YScIn2N4 (I-4m2), +3% equibiaxial strain in (001) by SevenNet-l3i5 (machine-learned potential) -> cell volume per atom 13.7 A^3/atom
ScLa2Zn3 (P4/mmm) by N12 -> cell volume per atom 23.1 A^3/atom
wurtzite magnesium telluride (P6_3mc) by DFT (PBEsol) -> cell volume per atom 33.4 A^3/atom [experiment: volume = 33.00 Å³/atom (diffraction)]
LuSeH (P-6m2) by PET-OMat-S (machine-learned potential) -> cell volume per atom 15.6 A^3/atom
RuRh4Co5 (P4/mmm) by HSEsol -> cell volume per atom 12.8 A^3/atom
brownmillerite Sr2In2O5, [100] axis strained uniaxially by -0.8% by SG4 -> cell volume per atom 15.5 A^3/atom [experiment: unstrained Sr2In2O5 (Ima2): volume = 15.46 Å³/atom (diffraction)]
CrB-type YGe (Cmcm) by r2SCAN+D3(BJ) -> cell volume per atom 22.4 A^3/atom
BeZn4S3Se2 (R3m) by MACE-MPA-0 (machine-learned potential) -> cell volume per atom 20.5 A^3/atom
Cs2PbBr2At2 (I4/mmm), P = 1.5 GPa by PET-MAD-S 1.6 (machine-learned potential) -> cell volume per atom 45.4 A^3/atom
Nb2BC (Amm2) by MACE-MPA-0 (machine-learned potential) -> cell volume per atom 11.1 A^3/atom
zinc-blende boron arsenide by DFT (PBEsol) -> cell volume per atom 13.6 A^3/atom [experiment: volume = 13.63 Å³/atom (diffraction)]
Cs2NaCaF6 (Fm-3m), at 6 GPa by r2SCAN+D3(BJ) -> cell volume per atom 16.0 A^3/atom